CoCN$_2$ (space group P6$_3$/mmc, #194) ((0001) in-plane biaxial strain of -3%) was studied in r2SCAN meta-GGA, where its a equals 2.898 Å, its c equals 9.277 Å, its theoretical density equals 4.869 g/cm³, its mean nearest-neighbour distance equals 1.423 Å, its minimum first-shell distance around Co equals 1.996 Å and its first-shell Co bond distance (max.) equals 1.996 Å.
Within r2SCAN meta-GGA, NbPd$_2$ (space group Immm, #71) (at 6 GPa) is found to have an a of 2.795 Å, a lattice parameter b of 3.905 Å, a c of 8.335 Å, a theoretical density of 11.16 g/cm³, a mean nearest-neighbour distance of 2.774 Å and a minimum first-shell distance around Pd of 2.774 Å.
ScSi$_2$ (space group P2$_1$/m, #11) was studied in r2SCAN meta-GGA, where its a equals 3.732 Å, its lattice parameter b equals 3.665 Å, its c equals 7.623 Å, its theoretical density equals 3.322 g/cm³, its mean nearest-neighbour distance equals 2.568 Å and its Si–neighbour distance averaged over the 8 closest atoms equals 2.711 Å.
Within HSE06 hybrid DFT, Bi2O2S (space group Pnnm) is found to have an a of 3.914 Å, a lattice parameter b of 11.93 Å, a c of 3.833 Å, a theoretical density of 8.945 g/cm³, a mean nearest-neighbour distance of 2.350 Å and a minimum first-shell distance around S of 2.983 Å. Measurements on it find a = 3.874 Å (X-ray diffraction, on the paper's own axes).